DFT results

- rhombohedral Ti₄MoN₅ [R3̄m], -2% isotropic strain within the (0001) plane: PBE volume 9 Å³ per atom
- tetragonal CdSn₂CuO₄ [P4mm]: rev-vdW-DF2 volume 16 Å³ per atom
- tetragonal SrAl₂HfO₆ [P4/mmm]: PBE hole mass (harmonic mean over directions) 0.842 m_e, shear modulus (Hill average) 130.3 GPa, Young's modulus (Hill average) 318.8 GPa, elastic constant C11 341.8 GPa, elastic constant C12 137.7 GPa
- CuGaPCl [I212121], -1% biaxial strain in the (001) plane: PBE electron effective mass 0.18 electron masses
- monoclinic InAl₃AsBi₃ [Cm], -2.4% isotropic strain within the (001) plane: r2SCAN volume 30 Å³ per atom
- Mo3TlTe3 [P63/m], -1.5% biaxial strain in the (10-10) plane: LAK volume 28 Å³ per atom; vs experiment: unstrained Mo3TlTe3 (P63/m): volume 25.20 Å³/atom (diffraction)
- monoclinic CsRbGe₂Cl₆ [Pm], -0.8% uniaxial strain parallel to [100]: PBEsol (remark: doubtful) hole mass (harmonic mean over directions) 2.025 m_e
- hexagonal SrTiO₃ [P6₃/mmc]: r2SCAN electron effective mass 0.69 electron masses; vs experiment: SrTiO3 (phase not stated): electron mass 5.1 m_e (7.5e+19 carriers per cm³, 4.2 K, density-of-states, all ellipsoids, n-type hydrogen-reduced, magnetic susceptibility)
- orthorhombic PbBe₄SSe₄ [Imm2]: PBEsol electron effective mass 1.08 electron masses
- defect chalcopyrite CdGa₂Se₄, -1.5% isotropic strain within the (001) plane: SevenNet-l3i5 (machine-learned potential) volume 27 Å³ per atom; vs experiment: unstrained CdGa2Se4 (I-4): volume 25.28 Å³/atom (diffraction)
- β-Co: r2SCAN elastic Debye temperature 511.9 K; vs experiment: Debye temperature 410 K (cubic)
- rhombohedral Sb₂SSeTe [R3m], -1.5% isotropic strain within the (0001) plane: PET-MAD-S 1.6+D3(BJ) (machine-learned potential) energy relative to the unstrained cell 3.033 meV/atom, mean in-plane stress, positive in tension -1.189 GPa
- tetragonal Ga₂AlNAs₂ [I4̄m2]: PBE lowest optical phonon at the zone centre (negative if imaginary) 76.02 cm⁻¹
- trigonal CdHgSeTe [P3m1]: Stillinger-Weber (force field) lowest optical phonon at the zone centre (negative if imaginary) 50.71 cm⁻¹
- AlGaCdS₄, free-standing 2D crystal, constrained to the AlGaMgS₄ lattice: PBEsol density of states within about 0.2 eV of the Fermi level 0.247 states/eV per atom
- rhombohedral Pb₂HfTiO₆ [R3m]: MACE-MPA-0 (machine-learned potential) volume 14 Å³ per atom